First-principles data

r2SCAN meta-GGA predicts that Fe6Si (space group R-3m) has a density of states within about 0.4 eV of the Fermi level of 0.581 states/eV per atom, a spin polarisation near the Fermi level of -35.99 % and a largest spin moment on one atom of 2.702 μB. PET-OMat-S (machine-learned potential) predicts that AgAsLiMnTe4 (space group I-4) has an elastic Debye temperature of 120.6 K. r2SCAN meta-GGA predicts that hafnium tungsten titanium oxide (HfWTi2O8) (space group Cmmm) has a volume of 11.2 Å³ per atom. vdW-DF-C09 predicts that ZrTiN (space group C2/m) has a density of states within about 0.2 eV of the Fermi level of 0.881 states/eV per atom. HISS gives W replacing Ge in tetragonal GeO2 (on 1 of 16 sublattice sites) (remark: doubtful) a computed widest gap near the Fermi level of 2.200 eV. Measurements on undoped GeO2 (rutile, P42/mnm) find a band gap of 4.68 eV (10 K, optical absorption). r2SCAN+rVV10 gives N replacing Se (site 1 of 4) in CrSe4Te2W2 (space group P3m1) (on 1 of 16 sublattice sites) (remark: doubtful) a change in volume per atom of 1.478 %. GGA-PBEsol predicts that the (001) surface of rutile O2Ti (4.4 Å slab) has a computed smallest direct gap of 1.437 eV. As measured, bulk O2Ti (rutile, P42/mnm) has a smallest direct gap of 3.2 eV. HSE06 hybrid DFT predicts that the (10-10) surface of intermetallic NiAl5 (space group P-3m1) (9.8 Å slab) has a computed band gap of 0.00 eV. MS-B86bl gives the (100) surface of intermetallic Rh2PtIn (space group I4/mmm) (4.0 Å slab) a density of states within about 0.2 eV of the Fermi level of 1.425 states/eV per atom. r2SCAN+rVV10 predicts that Ga replacing Ti in β-Ba2O4Ti (on 1 of 4 sublattice sites) (remark: doubtful: it includes the strain energy of another functional's geometry) has a substitution energy of 6.23 eV. r2SCAN meta-GGA gives the (110) surface of intermetallic ScHfZnIn (space group P4mm) (4.5 Å slab) a density of states within about 0.2 eV of the Fermi level of 1.457 states/eV per atom. HSE06 hybrid DFT gives the (001) surface of manganese aluminum silicide (MnAlSi) (space group P4/nmm) (11.4 Å slab) (remark: doubtful) a work function of 4.48 eV.